Lattice constant a: calculated and measured

MgSnNi2 (Fm-3m)
- experiment: 6.097 Å (D0_3)
- calculated, DFT (r2SCAN): 6.11 Å
- calculated, DFT-PBE: 6.179 Å
- calculated, DFT-PBEsol: 6.092 Å

Bi13O20 (I23)
- experiment: 10.25 Å (diffraction)
- calculated, DFT (r2SCAN): 10.32 Å
- calculated, DFT-PBE: 10.47 Å

LaOBiSe2 (P4/nmm)
- experiment: 4.157 Å (powder)
- calculated, PBE+D3(BJ): 4.111 Å
- calculated, DFT-PBEsol: 4.093 Å

LuB2C2 (P4/mbm)
- experiment: 5.321 Å (diffraction)
- calculated, DFT (r2SCAN): 5.307 Å

TiAl3-type TaGa3
- experiment: 3.79 Å (diffraction)
- experiment: 3.796 Å (D022)
- calculated, DFT-PBE: 3.831 Å
- calculated, DFT-PBEsol: 3.777 Å

YbIn (Pm-3m)
- experiment: 3.814 Å (CsCl type, 298 K)
- experiment: 3.828 Å (diffraction)
- calculated, DFT-PBEsol: 3.728 Å
- calculated, DFT (r2SCAN): 3.771 Å

Sm4Co3Ga16 (P4/mmm)
- experiment: 6.062 Å (single crystal, single-crystal X-ray diffraction)
- calculated, DFT-PBE: 6.083 Å

YRu2Ge2 (I4/mmm)
- experiment: 4.225 Å (CeAl2Ga2 type)
- calculated, DFT (r2SCAN): 4.242 Å
- calculated, DFT-PBEsol: 4.205 Å

Sr2CrWO6 double perovskite (I4/m)
- experiment: 5.526 Å (10 K, neutron powder diffraction)
- calculated, DFT-PBEsol: 5.498 Å

K3NO3 (I4cm)
- experiment: 7.269 Å (diffraction)
- calculated, DFT (r2SCAN): 7.157 Å

Np3Se4 (I-43d)
- experiment: 8.83 Å (Th3P4 type)
- experiment: 8.826 Å (diffraction)
- calculated, DFT-PBEsol: 8.545 Å

cubic LaH2
- experiment: 5.663 Å (fluorite)
- experiment: 5.667 Å (fluorite, X-ray diffraction)
- experiment: 5.666 Å (fluorite, 298 K)
- experiment: 5.66 Å (fcc, approximate value, X-ray diffraction)
- calculated, DFT-PBE: 5.66 Å
- calculated, DFT (LDA): 5.557 Å
- calculated, hybrid DFT (HSE06): 5.647 Å
- calculated, PBE0: 5.654 Å
- calculated, DFT-PBEsol: 5.595 Å